Computed values

DFT-PBEsol run on BaAgSeF (P4/nmm) finished: atomic volume = 21.6 Å³ per atom
r²SCAN+D3(BJ)-ATM run on monoclinic Cu2GeS3 (Cc), -0.75% biaxial strain in the (001) plane finished: calculated lowest direct band-gap energy E_dir = 0.509 eV [expt.: unstrained Cu2GeS3 (Cc): band gap 1.59 eV (exciton photoluminescence)]
DFT-r2SCAN run on LaNaS2 (R3m) finished: atomic volume = 26.4 Å³ per atom
r²SCAN+D3(BJ) run on Bi2Sb2SeSTe4 (P2/m) finished: lowest zone-centre optic mode frequency (negative when imaginary) = 38.48 cm^-1
DFT-r2SCAN run on BaSr2Tl3Sn3H3 (R3) finished: crystal density = 6.774 g/cm³, ⟨d_NN⟩ = 2.418 angstrom, a = 8.221 angstrom, lattice constant c = 16.14 angstrom, mean distance between the Tl site and its first-shell neighbors = 2.029 angstrom
MS-PBEl run on MoTi4C5 (I4/m) (remark: doubtful: it includes the strain energy of another functional's geometry) finished: enthalpy of formation = -0.75 eV atom⁻¹
DFT-PBEsol run on Ag2ZnSnS4 (Pc) finished: average electron effective mass = 0.09 mₑ
DFT-PBEsol run on Ta2CN (P3m1), -1% (0001) biaxial strain (remark: without LO-TO splitting) finished: highest Γ-point phonon frequency = 700 cm^-1